First-principles data

crystal  symmetry  case  functional  remark  result  observed
t-Te  -  (0001) surface plane, thickness t = 11.9 Å  WC  -  calculated band-gap energy 0.22 eV  bulk Te (P3221): band gap = 0.33 eV (single crystal, 10 K, absorption edge fitted with exciton theory)
NaLiNb2Te4 (sodium lithium niobium telluride)  C2/m, monoclinic  -  r²SCAN  -  cell volume per atom 24.1 Å3/atom  -
HfZr2NbS8 (hafnium zirconium niobium sulfide)  C2/m, monoclinic  sheet, 2-layer  rev-vdW-DF2  -  DOS within ~0.2 eV of E_F 0.329 states/eV per atom  -
K3Ta2NbO9 (potassium tantalum niobium oxide)  Cmmm, orthorhombic  Ti dopant on a Nb site (TiNb), 1 of 4 replaced  HLE16  -  M_tot per cell 1.003 μB; maximum spin magnetic moment on a single atom 0.054 μB  -
Ca-Zn-Sn compound Ca4Zn3Sn  R-3m, rhombohedral  Au dopant on a Zn site (AuZn) (8-fold site), 1 of 12 replaced  MACE-MPA-0 (machine-learned potential)  -  substitution energy -1.07 eV  -
Yb3Si5 (ytterbium silicide)  P31m, trigonal  Ga dopant on a Si site (GaSi) (3-fold site), 1 of 15 replaced  r²SCAN  doubtful  DOS within ~0.4 eV of E_F 4.261 states/eV per atom  -
Nb5Mo4Co  P4/mmm  -  PET-OMat-S (machine-learned potential)  -  softest optical mode frequency at q = 0 (negative if unstable) 45.49 cm-1  -
CrAl  P4/nmm  (110) surface, 12.6 Å film  r²SCAN  -  average nearest-neighbor distance ⟨d_NN⟩ 2.433 Å; distance between the top and bottom atomic planes of the slab 10.82 Å; minimum atomic pair distance r_min 2.253 Å  -